Simulation summary

Crystal & Space group & Case & Theory & Remark & Result & experiment \\
\hline
Sc2TeSe & P3m1 & - & optB88-vdW & - & N(E) within ~0.4 eV of EF 0.603 states/eV per atom & - \\
B2NP & R3m & +2% biaxial strain in the (0001) plane & GW (G₀W₀@PBE) & - & theoretical energy band gap 1.54 eV & - \\
Zr4Hf3N7 & C2/m & +3% biaxial strain in the (001) plane & PBEsol & - & N(E) within ~0.4 eV of EF 0.305 states/eV per atom; energy relative to the unstrained structure 31.12 meV/atom; average in-plane stress (tensile positive) 14.01 GPa & - \\
AsLi2O12SbSr6 & R-3 & +1.6% biaxial strain in the (11-20) plane & r2SCAN & - & conduction-band effective mass 0.44 m0 & - \\
B8CoMn & P2/m & - & PBE & - & theoretical energy band gap 0.00 eV & - \\
Ba2O6SnTi & P4/mmm & - & r2SCAN & - & mean atomic volume 13.5 Å3/atom & - \\
LaP12Ru4 & Im-3 & -2.4% biaxial strain in the (111) plane & PET-OMAD-S (machine-learned potential) & - & mean atomic volume 14.8 Å3/atom & - \\
MoSeTe & - & ultrathin sheet, +2.4% biaxial strain in its plane & HSE06@PBE & - & theoretical direct band gap 1.440 eV & - \\
SnGeTe2 & P4/mmm & +3% biaxial strain in the (001) plane & AM05 & - & mean atomic volume 30.4 Å3/atom & - \\
TiTaO4 & Cmmm & -3% uniaxial strain along [010] & PBE & - & length of lattice vector a 6.668 Å; b lattice parameter 6.609 Å; c-axis length 3.064 Å; ρ 7.202 g cm⁻³; average distance from each atom to its closest neighbor 1.996 Å; d_min(Ti–first shell) 1.988 Å & - \\
tetragonal zirconium oxysulfide & P4/nmm & - & PBEsol & doubtful & static dielectric constant κ 21.4 & - \\
WNbAl6 & C2/m & - & PET-OMat-S (machine-learned potential) & without LO-TO splitting & highest Γ-point phonon frequency 367 cm^-1 & - \\
PbSSeZn & P3m1 & at 2 GPa & HSE06 & - & theoretical energy band gap 1.27 eV & - \\
AsMnNa & P4/nmm & +4.5% shear strain between [110] and [001] & PBE & - & magnetic moment 0.00 μB per atom & - \\
nickel trialuminide & R-3m & +1.5% biaxial strain in the (0001) plane, other dimensions held & CHGNet 0.3.0 (machine-learned potential) & - & energy relative to the unstrained structure 4.787 meV/atom; average in-plane stress (tensile positive) 3.379 GPa & - \\
Sr2TiNbO6 & I4/m & - & PBE & - & formation enthalpy -3.04 eV atom⁻¹ & - \\
Lu3CuS3Te2 & P-62m & - & PBE & - & conduction-band effective mass 0.54 m0 & - \\
O7ScSi2Y & C2/m & C2 order with 67% unlike pairs & PBE & doubtful & orientationally averaged effective hole mass (harmonic average) 2.463 m0 & - \\
h-BN-type magnesia & - & -2.4% biaxial strain in the (11-20) plane & PET-OMat-S (machine-learned potential) & - & mean atomic volume 11.2 Å3/atom & unstrained MgO (Fm-3m): volume = 9.34 Å³/atom (diffraction) \\
CrO8V2Zn2 & Cmce & - & PBE+U & - & length of lattice vector a 6.004 Å; b lattice parameter 11.83 Å; c-axis length 8.456 Å & - \\
B2 NiAl & Pm-3m & +1% uniaxial strain along [110] & EAM (force field) & - & mean atomic volume 11.4 Å3/atom & unstrained NiAl (Pm-3m): volume = 11.96 Å³/atom (diffraction) \\
B1 zinc(II) oxide & - & +1% biaxial strain in the (001) plane & PBEsol & - & mean atomic volume 9.8 Å3/atom & unstrained ZnO (P63mc): volume = 11.90 Å³/atom (293 K, diffraction) \\
AsGa4In2P5 & Cm & - & revPBE & - & theoretical direct band gap 0.759 eV & - \\
Cd2MgTe3 & P3m1 & -1% biaxial strain in the (0001) plane & PET-OMat-S+D3(BJ) (machine-learned potential) & - & mean atomic volume 33.7 Å3/atom & - \\
IrSi2V & Pmc21 & - & LDA+SOC & - & N(E) within ~0.2 eV of EF 0.554 states/eV per atom & - \\
tungsten(VI) oxide & P4/nmm & - & PBE & - & mean atomic volume 14.3 Å3/atom & volume = 13.83 Å³/atom (diffraction) \\
In3NPAs & Cm & - & PBEsol & - & formation enthalpy 0.02 eV atom⁻¹ & - \\
cadmium selenite & Pnma & +0.8% biaxial strain in the (010) plane & PBEsol & - & largest Se–ligand distance in the first coordination shell 1.740 Å; strain component in the direction normal to (010) -0.987 % & - \\
2H-CuAlO2 & P63/mmc & - & PBE & - & theoretical energy band gap 1.80 eV & - \\
NbO6RuSr2 & P4/mmm & - & MACE-MPA-0 (machine-learned potential) & - & Hill shear modulus 64.61 GPa; Hill Young's modulus EH 169.9 GPa; second-order elastic constant C11 270.5 GPa; second-order elastic constant C12 101.5 GPa; second-order elastic constant C13 102.3 GPa; second-order elastic constant C33 228.2 GPa & - \\
Zr2MoN3 & P-3m1 & - & PBEsol & - & length of lattice vector a 3.181 Å; c-axis length 7.608 Å; ρ 7.982 g cm⁻³; average distance from each atom to its closest neighbor 2.218 Å; d_min(Mo–first shell) 2.189 Å; largest Mo–ligand distance in the first coordination shell 2.189 Å & - \\
FeSb9Sc5 & P4/n & - & PBE & - & formation enthalpy -0.49 eV atom⁻¹ & - \\